Computed values

We ran r2SCAN+D3(BJ)-ATM on orthorhombic K2Li2TiSe4 (space group C222) and found that its static dielectric constant is 9.4.

We ran vdW-DF2 on tetragonal lead(II) oxide (space group I4/m) and found that its calculated smallest direct gap is 1.267 eV. When PbO (P4/nmm) is measured, the smallest direct gap is 2.84 eV (300 K, optical absorption).

When rhombohedral RbZn2BO3Cl2 (space group R32) (at 6 GPa) is calculated with DFT (PBEsol), the mean electronic relative permittivity is 2.904, the long-wavelength refractive index (mean over directions) is 1.704 and the birefringence (extraordinary less ordinary index) is -0.060.

When trigonal TiAs2O6H2 (space group P-3) is calculated with HSE06+D3(BJ), the bulk modulus is 36 GPa.

We ran DFT (LDA) on trigonal RbScS2O8 (space group P-3m1) (remark: without LO-TO splitting) and found that its highest zone-center phonon frequency is 1300 cm⁻¹.

We ran r2SCAN+rVV10 on rhombohedral ordered Bi2Se0.5Te2.5 (space group R-3m) (-0.8% [1-100] uniaxial strain) and found that its volume is 33.9 Å³ per atom.

We ran r2SCAN+rVV10 on rhombohedral graphite (carbon) (space group R-3m) ((0001)-plane biaxial strain: -2.4%) and found that its strain normal to the (0001) plane is -0.627 %.

When tetragonal Mg2CuAgSb2 (space group P-4m2) is calculated with PET-OMAD-S (machine-learned potential), the shear modulus (Hill average) is 25.75 GPa, the Young's modulus (Hill average) is 68.35 GPa, the highest zone-centre vibration of the computed cell is 222.4 cm⁻¹, the energy of mixing from MgAgSb and MgCuSb in the F-43m structure is 4.252 meV/atom, the Poisson's ratio (Hill average) is 0.327 and the longitudinal speed of sound in a polycrystal is 4.053 km/s.

We ran DFT (r2SCAN) on Lu2PtPd (space group Fm-3m) and found that its bulk modulus is 122 GPa.

We ran AM05 on NbCo2Cu (space group Fm-3m) (-1.5% biaxial strain in the (001) plane) and found that its density of states within about 0.2 eV of the Fermi level is 0.372 states/eV per atom, its mean Fermi velocity is 3.586 10⁵ m/s, its energy relative to the unstrained cell is 0.941 meV/atom and its mean in-plane stress, positive in tension is -0.740 GPa.

We ran BEEF-vdW on orthorhombic Ag2CuIn (space group Pmmm) and found that its formation energy is 0.05 eV per atom.

We ran hybrid DFT (HSE06) on Hf2TaN2 (space group R-3m) and found that its formation energy is -1.18 eV per atom.

When tetragonal ordered Sc0.5Al0.5N (space group I41/amd) ((110)-plane biaxial strain: -4.5%) is calculated with hybrid DFT (HSE06), the volume is 9.3 Å³ per atom.

We ran hybrid DFT (HSE06) on Heusler FeCo2Ge and found that its volume is 11.7 Å³ per atom.

When TbRu2B2 (space group I4/mmm) is calculated with DFT (r2SCAN), the lowest optical phonon at the zone centre (negative if imaginary) is 91.57 cm⁻¹.

When tetragonal GeNb2SiSb2 (space group P-4m2) is calculated with optB86b-vdW, the volume is 18.8 Å³ per atom.

We ran DFT (r2SCAN) on InNiBi (space group F-43m) (on the lattice of InNiSb) and found that its mean distance to the nearest neighbour is 2.695 Å and its mean distance from the Bi site to its 4 nearest neighbours is 2.695 Å.

When Al4P3As (space group Amm2) (on the lattice of Ga4P3As) is calculated with optPBE-vdW, the calculated smallest direct gap is 1.614 eV.

We ran DFT (LDA) on monoclinic InGaSSe2 (space group Cc) and found that its mean electron effective mass is 0.21 electron masses.

When Ag2InAlSeS3 (space group P1) is calculated with DFT (r2SCAN), the volume is 23.7 Å³ per atom.

When monoclinic Cu2CdGeSe3Te (space group Cm) is calculated with hybrid DFT (HSE06), the volume is 24.7 Å³ per atom.

When rhombohedral Pb3SiO8 (space group R-3) is calculated with DFT (r2SCAN) (remark: doubtful: the gap is so narrow that the bands may be crossed or inverted), the calculated smallest direct gap is 0.354 eV.

We ran hybrid DFT (HSE06) on tetragonal Ni2SnIn (space group P4/mmm) and found that its bulk modulus is 131 GPa.

We ran rev-vdW-DF2 on rhombohedral Te2Se (space group R3m) and found that its lowest optical phonon at the zone centre (negative if imaginary) is 89.06 cm⁻¹, its mean lattice thermal conductivity at 300 K is 3.116 W/(m K), its lattice thermal conductivity across the c axis at 300 K is 4.132 W/(m K), its lattice thermal conductivity along the c axis at 300 K is 1.083 W/(m K) and its mean lattice thermal conductivity at 300 K with a single isotope of each element is 3.148 W/(m K).